When InGaAlP3 [P3m1] is calculated with DFT-PBE (remark: doubtful), the relative permittivity εr (electronic contribution, averaged over directions) is 10.08 and the long-wavelength refractive index n∞ averaged over polarisation directions is 3.174.
Measurements on GaSb0.75As0.25 (alloy, F-43m) find a band gap of 0.68 eV (polycrystal, 300 K, optical). We ran LAK on ordered GaSb0.75As0.25 [P-43m] and found that its calculated direct band gap is 0.307 eV.
In experiments on GaAs (F-43m), the volume is 22.59 Å³/atom (diffraction). When rock-salt GaAs [Fm-3m] is calculated with PBE+D3(BJ), the mean atomic volume is 18.8 Å³/atom.
When Ba3Ge2 [P4_32_12] is calculated with PBE+D3 (remark: doubtful), the directionally averaged hole effective mass (harmonic mean) is 1.016 m_e.
We ran r2SCAN+rVV10 on Ta6CN2 [P312] (+0.8% biaxial strain in the (10-10) plane) and found that its average DOS within approximately ±0.2 eV of the Fermi level is 0.288 states/eV per atom.
We ran MS2 on TiIrCo2 [P4/mmm] and found that its mean atomic volume is 12.2 Å³/atom.
When Na3ScAs2 [Cmmm] is calculated with DFT-PBE, the mean atomic volume is 30.3 Å³/atom.
Measurements on Li (Im-3m) find a Young's modulus of 10.7 GPa (298 K, Hill average of elastic constants measured by nanoindentation). Measurements on Li (bcc, Im-3m) find a shear modulus of 4.3 GPa. We ran DFT-PBEsol on hexagonal close-packed elemental lithium and found that its average DOS within approximately ±0.2 eV of the Fermi level is 0.491 states/eV per atom, its average Fermi velocity is 7.623 10⁵ m/s, its VRH shear modulus G is 4.73 GPa, its VRH-averaged elastic modulus E is 12.72 GPa, its second-order elastic constant C11 is 21.19 GPa and its second-order elastic constant C12 is 15.50 GPa.